compound; symmetry; case; theory; remark; result; observed
GaSbSeTe₂; -; 2D form; r2SCAN; doubtful; electron affinity 5.0 eV; -
ZnCaK₂F₆; P4/mmm, No. 123; -; PBEsol; -; electron band mass 0.57 m_0; -
AlPb; R3̄m, No. 166; -; PBEsol; doubtful: the k-mesh, or the interpolation on it, may be too coarse; "density of states N(E) averaged over approximately EF ± 0.2 eV 0.460 states/eV per atom; average vF 12.80 10⁵ m/s"; -
LaVO3; Pnma; +1% biaxial strain in the (001) plane; PBEsol; -; "density of states N(E) averaged over approximately EF ± 0.4 eV 0.493 states/eV per atom; spin polarisation near the Fermi level 96.73 %; largest local spin magnetic moment μ_spin 1.723 Bohr magnetons"; unstrained LaVO3 (distorted perovskite, Pnma): ordered moment 1.3 μB (for V, neutron scattering)
rutile HfO₂; -; at 6 GPa; MACE-MPA-0+D3(BJ) (machine-learned potential); -; mean atomic volume 12 Å3/atom; HfO2 (P21/c) at ambient pressure: volume 11.53 Å³/atom (diffraction)
Ti₂BiLiO₆; R3, No. 146; ε_biax = +1% in the (0001) plane; r²SCAN+SOC; -; electron band mass 1.32 m_0; -
Ni₂Fe; Cmmm, No. 65; ε_biax = -1.5% in the (100) plane; PET-OMat-S (machine-learned potential); -; "ΔE vs. the undeformed cell 3.358 meV atom⁻¹; ⟨σ∥⟩ (tension positive) -3.386 GPa"; -
InBAl₂N₄; P4̄2m, No. 111; -; PBEsol; -; calculated direct band gap 1.983 eV; -
HfSiO₄; P4̄m2, No. 115; -; r2SCAN; doubtful: it includes the strain energy of another functional's geometry; formation enthalpy -2.9 eV per atom; HfSiO4 (I41/amd): formation enthalpy -2050 kJ/mol (powder, 298 K, drop solution calorimetry)
Zn₂MnLa; P4/mmm, No. 123; -3% uniaxial deformation along [100], cell otherwise fixed; PBE; -; "density of states N(E) averaged over approximately EF ± 0.2 eV 0.751 states/eV per atom; spin polarisation near the Fermi level -6.16 %; largest local spin magnetic moment μ_spin 3.276 Bohr magnetons"; -
TaLa₂PO₈; Cm, No. 8; -; PBE; -; calculated direct band gap 3.297 eV; -
LiBiCr4O8; Imm2; -; PBE; -; largest local spin magnetic moment μ_spin 2.704 Bohr magnetons; -
Re₂Pt₂Se₇Te; Pm, No. 6; -; PBE+D3(BJ); -; mean atomic volume 20 Å3/atom; -
Cu₂MoTi; P4mm, No. 99; -; PBEsol; -; calculated energy gap 0.0 eV; -
WHfO₅; Amm2, No. 38; -; PBE; doubtful; density of states N(E) averaged over approximately EF ± 0.2 eV 0.090 states/eV per atom; -
ReMoS₂Te₂; P6̄m2, No. 187; at 1.5 GPa; PBE+D3(BJ); -; change in cell volume -2.728 %; -